{"compound": "Ba2SnPbO6", "space_group": "I4/m, No. 87", "system": "(100)-oriented surface, 5.9-Å-thick slab", "method": "rVV10", "CBM depth below vacuum [eV]": 4.31}
{"compound": "chalcopyrite CuInSe2", "space_group": "I-42d", "system": "(110) surface, 6.1 Å film", "method": "HSE06", "CBM depth below vacuum [eV]": 4.24, "experiment": "CuInSe2 (chalcopyrite, I-42d): electron affinity 4.58 eV (300 K)"}
{"compound": "ordered Cd0.5Hg0.5S", "space_group": "Pca2_1, No. 29", "system": "(100)-oriented surface, 10.8-Å-thick slab", "method": "GGA-PBEsol", "CBM depth below vacuum [eV]": 4.77}
{"compound": "BiSbSe2Te", "space_group": "C2/m, No. 12", "system": "2D sheet, 1 ML", "method": "PBE+D3(BJ)", "CBM depth below vacuum [eV]": 4.67}
{"compound": "paraguanajuatite (Bi2Se3)", "system": "2D sheet, 3L", "method": "RPBE", "CBM depth below vacuum [eV]": 4.96}
{"compound": "MgO", "system": "(10-10)-oriented film, around 14 Å in thickness", "method": "PBE+D3(BJ)", "CBM depth below vacuum [eV]": 2.48}
{"compound": "KNa2SbS4", "space_group": "I-42m, No. 121", "system": "(001)-oriented surface, 7.8-Å-thick slab", "method": "HSE06@PBE", "CBM depth below vacuum [eV]": 3.48}
{"compound": "alpha-quartz SiO2", "space_group": "P3_121, No. 152", "system": "(0001)-oriented surface, 9.1-Å-thick slab", "method": "LAK", "CBM depth below vacuum [eV]": 4.53, "experiment": "SiO2 (phase not stated): electron affinity 0.9 eV"}
{"compound": "TiO2", "system": "(001) film, about 14 Å thick, with Se for the outermost O", "method": "GGA-PBEsol", "CBM depth below vacuum [eV]": 5.08}
{"compound": "CuPt-ordered Ga0.5Al0.5As", "system": "(11-20)-oriented surface, 8.0-Å-thick slab", "method": "GGA-PBEsol", "CBM depth below vacuum [eV]": 4.21}
{"compound": "CdZnSSe", "space_group": "R3m, No. 160", "system": "(11-20)-oriented surface, 8.0-Å-thick slab", "method": "r²SCAN", "CBM depth below vacuum [eV]": 3.96}
{"compound": "berndtite (SnS2)", "space_group": "P-3m1, No. 164", "system": "2D sheet, 1 ML", "method": "HSE06@PBE", "CBM depth below vacuum [eV]": 4.94, "experiment": "SnS2 (P-3m1): electron affinity 4.24 eV"}
{"compound": "PbCaH4", "space_group": "Pmn2_1, No. 31", "system": "(100)-oriented surface, 5.4-Å-thick slab", "method": "GGA-PBEsol", "CBM depth below vacuum [eV]": 2.55}
{"compound": "ZnO", "system": "(10-10)-oriented surface, 5.6-Å-thick slab", "method": "RPBE+D3", "CBM depth below vacuum [eV]": 4.26, "experiment": "electron affinity 4.6 eV ((10-10) face)"}
{"compound": "ordered Hf0.5Ti0.5O2", "space_group": "P2/c, No. 13", "system": "(001)-oriented surface, 10.1-Å-thick slab", "method": "HSE06", "CBM depth below vacuum [eV]": 3.31}
{"compound": "ZnSe", "system": "(110)-oriented surface, 6.0-Å-thick slab", "method": "r²SCAN", "CBM depth below vacuum [eV]": 3.49, "experiment": "electron affinity 4.12 eV ((110) face, photoemission ionisation energy minus band gap)"}
{"compound": "Cs2TiCl3Br3", "space_group": "R3m, No. 160", "system": "(11-20)-oriented surface, 3.7-Å-thick slab", "method": "r2SCAN+rVV10", "CBM depth below vacuum [eV]": 4.49}
{"compound": "Ga2AlAs3", "space_group": "Imm2", "system": "(010) surface, 6.1 Å film", "method": "optB88-vdW", "CBM depth below vacuum [eV]": 4.89}
{"compound": "AsN", "space_group": "Cmc21", "system": "sheet, 3 layers", "method": "rev-vdW-DF2", "CBM depth below vacuum [eV]": 3.66}
{"compound": "SnGeS2", "space_group": "Pmc21", "system": "sheet, 3 layers", "method": "HSE06@PBE", "remark": "doubtful", "CBM depth below vacuum [eV]": 2.96}
{"compound": "orthorhombic PdS2", "system": "2D sheet, 1 ML", "method": "LDA", "CBM depth below vacuum [eV]": 4.60}
{"compound": "Bi2Sb2SeTe5", "system": "sheet", "method": "GGA-PBEsol", "remark": "doubtful", "CBM depth below vacuum [eV]": 4.55}
{"compound": "Bi3SbTe6", "space_group": "Cm, No. 8", "system": "2D sheet, 1 ML", "method": "r2SCAN+D4", "remark": "doubtful", "CBM depth below vacuum [eV]": 4.32}
{"compound": "CuTaS3", "space_group": "Pnma", "system": "(001) surface, 11.7 Å film", "method": "HSE06", "CBM depth below vacuum [eV]": 4.96}
{"compound": "3R-WS2", "space_group": "R3m, No. 160", "system": "2D sheet, 1 ML", "method": "r2SCAN+D3(BJ)", "CBM depth below vacuum [eV]": 3.93}
{"compound": "AlN", "system": "(110)-oriented film, ~11 Å thick, outermost Al replaced by Sc", "method": "PW91", "CBM depth below vacuum [eV]": 1.90}
{"compound": "Ga2S3", "space_group": "Imm2, No. 44", "system": "(100)-oriented surface, 3.6-Å-thick slab", "method": "LDA", "CBM depth below vacuum [eV]": 3.79}
{"compound": "Sb2Te3", "space_group": "R-3m, No. 166", "system": "2D sheet, 2L", "method": "PBE+D3(BJ)", "CBM depth below vacuum [eV]": 4.26}
{"compound": "BiAsO4", "space_group": "I41/a", "system": "(001) surface, 5.8 Å film", "method": "BLYP", "CBM depth below vacuum [eV]": 4.36}
{"compound": "WMoS3Se", "space_group": "Pm, No. 6", "system": "2D sheet, 2L", "method": "optB86b-vdW", "remark": "doubtful", "CBM depth below vacuum [eV]": 4.78}
{"compound": "wurtzite GaN", "space_group": "P63mc", "system": "(10-10) surface, 8.4 Å film", "method": "HSE06@PBE", "CBM depth below vacuum [eV]": 3.86, "experiment": "electron affinity 4.06 eV ((10-10) face, scanning tunnelling spectroscopy in vacuum)"}
{"compound": "MgHgZn3S5", "space_group": "R3m, No. 160", "system": "(11-20)-oriented surface, 3.9-Å-thick slab", "method": "GGA-PBEsol", "CBM depth below vacuum [eV]": 3.59}